Calculated properties

crystal; symmetry; system; functional; remark; result; experiment
SnCd4Se2Te3; R3m; -; BLYP; doubtful: it includes the strain energy of another functional's geometry; ΔHf -0.25 eV atom⁻¹; -
La2SrIn; P4/mmm; -; DFT (PBEsol); without LO-TO splitting; highest Γ-point phonon frequency 114 1/cm; -
Sn7C; Pm, no. 6; -; DFT (r2SCAN); -; computed E_gap 0.00 eV; -
Ti3Mg5; Pmmm; on the lattice of Ti3In5; hybrid DFT (HSE06); -; magnetic moment per atom 0.56 Bohr magnetons per atom; -
CdB2ZrS3O3; P1, no. 1; -; r²SCAN+D3(BJ); doubtful: it includes the strain energy of another functional's geometry; ΔHf -1.81 eV atom⁻¹; -
YLuF2Cl4; C2, no. 5; -; DFT (r2SCAN); doubtful; hole eff. mass (directional harmonic avg.) 1.455 mₑ; -
MnRuSn4; I422, no. 97; -; DFT-LDA; -; "electronic density of states near the Fermi level (within about 0.4 eV) 0.592 states/eV per atom; near-EF spin polarization -23.45 %; largest local spin magnetic moment μ_spin 2.619 μ_B"; -
LaAgAl6; P4/mmm, no. 123; -; DFT (r2SCAN); -; ΔHf -0.27 eV atom⁻¹; -
γ′-Co4N; -; -1% [111] uniaxial strain; rSCAN; -; magnetic moment per atom 1.34 Bohr magnetons per atom; -
Ag2GeMoN4; I-4, no. 82; -; DFT (r2SCAN); without LO-TO splitting; highest Γ-point phonon frequency 934 1/cm; -
chalcopyrite AgAlTe2; -; -; DFT (PBEsol); -; average volume per atom 29.9 Å3/atom; volume 29.31 Å³/atom (diffraction)
SrMgAu2; P4/mmm, no. 123; -; DFT (PBEsol); -; "elastic stiffness c33 118.8 GPa; elastic stiffness c44 25.55 GPa; ħω_p (directional average) 6.372 eV; unscreened plasma energy in the basal plane 6.490 eV; ħω_p,c 6.128 eV; product of resistivity and electron mean free path, averaged over directions 11.01 10⁻¹⁶ Ω m²"; -